Simulation summary

InAlSb2 in P-4m2 | GGA-PBE | bulk elastic modulus: 44 GPa
cubic MoC in Fm-3m | SevenNet-0 (machine-learned potential) | bulk elastic modulus: 356 GPa
TaW in Imma, No. 74 | PET-MAD-S 1.6 (machine-learned potential) | bulk elastic modulus: 183 GPa
Sn4Se3S in Pm-3m | MACE-MPA-0 (machine-learned potential) | bulk elastic modulus: 50 GPa
CsCl-type LiMg | r²SCAN+D3(BJ) | bulk elastic modulus: 28 GPa
In$_3$N$_2$As in I$\bar{4}$m2, No. 119 | GGA-PBE | bulk elastic modulus: 86 GPa
YSc$_3$AlN$_5$ in Cm, No. 8 | PET-OMat-S (machine-learned potential) | bulk elastic modulus: 183 GPa
LuGa$_2$AlO$_6$ in R3, No. 146 | GGA-PBE | bulk elastic modulus: 172 GPa
CdIn2GeO6 in P-6m2 | MACE-MPA-0 (machine-learned potential) | bulk elastic modulus: 81 GPa
AlB$_2$P$_2$Sb in P3m1, No. 156, at the lattice parameters of AlB$_2$P$_2$As | MACE-MPA-0 (machine-learned potential) | bulk elastic modulus: 175 GPa
Hg$_2$SeTe in P$\bar{4}$m2, No. 115 | GGA-PBE | bulk elastic modulus: 38 GPa
ZnSe in P6$_3$mc, No. 186, at the lattice parameters of ZnS | LDA | bulk elastic modulus: 132 GPa; vs experiment: unstrained ZnSe (F-43m): bulk modulus = 62.4 GPa
Pb$_2$TiNbO$_6$ in Amm2, No. 38 | MACE-MPA-0 (machine-learned potential) (remark: doubtful: it relaxed to a cell whose proportions differ from the given one's by over 8%) | bulk elastic modulus: 89 GPa
Al$_3$Ga$_4$As$_7$ in R3m, No. 160 | PET-MAD-S 1.6 (machine-learned potential) | bulk elastic modulus: 66 GPa
3C-GaP | RPBE+D3 | bulk elastic modulus: 82 GPa; vs experiment: bulk modulus = 88.7 GPa
HfRuN2 in P-3m1 | PET-OMat-S (machine-learned potential) | bulk elastic modulus: 233 GPa
BiI$_3$ in P$\bar{3}$1m, No. 162 | PET-OMAD-S+D3(BJ) (machine-learned potential) | bulk elastic modulus: 17 GPa; vs experiment: BiI3 (trigonal layered R-3): bulk modulus = 14 GPa (synchrotron XRD in diamond anvil cell)
Ge$_3$S$_2$Se in P$\bar{3}$m1, No. 164 | GGA-PBEsol | bulk elastic modulus: 70 GPa
HfSe2 in P63/mmc | optB88-vdW | bulk elastic modulus: 37 GPa
LaB$_6$ in Pm$\bar{3}$m, No. 221, at the lattice parameters of CaB$_6$ | GGA-PBEsol | bulk elastic modulus: 183 GPa; vs experiment: unstrained LaB6 (CaB6 type, Pm-3m): bulk modulus = 164 GPa
GaBAs2 in P-4m2 | PET-OMAD-S (machine-learned potential) | bulk elastic modulus: 92 GPa
Ba$_2$TiPbO$_6$ in Fm$\bar{3}$m, No. 225 | SevenNet-l3i5 (machine-learned potential) | bulk elastic modulus: 137 GPa
Cu3Au-type PtCu$_3$ | EAM (force field) | bulk elastic modulus: 163 GPa
Na$_2$MgSe$_2$ in Ibam, No. 72 | PET-OMat-S+D3(BJ) (machine-learned potential) | bulk elastic modulus: 28 GPa
ScGaAlN$_3$ in P3m1, No. 156 | GGA-PBEsol | bulk elastic modulus: 231 GPa
CaMgSeTe in R3m, No. 160 | revPBE+D3(BJ) | bulk elastic modulus: 53 GPa
In$_2$GaSb$_2$P in Cm, No. 8 | PET-MAD-S 1.6 (machine-learned potential) | bulk elastic modulus: 51 GPa
LiTaF$_3$ in P6$_3$/mmc, No. 194 | GGA-PBEsol | bulk elastic modulus: 54 GPa
Sr4SeS3 in Pm-3m | MACE-MPA-0 (machine-learned potential) | bulk elastic modulus: 46 GPa
InAlO$_3$ in R3c, No. 161 | SevenNet-0 (machine-learned potential) | bulk elastic modulus: 161 GPa
PdSe in P6$_3$/mmc, No. 194 | GGA-PBEsol | bulk elastic modulus: 132 GPa
rutile-type WO$_2$ | r²SCAN | bulk elastic modulus: 317 GPa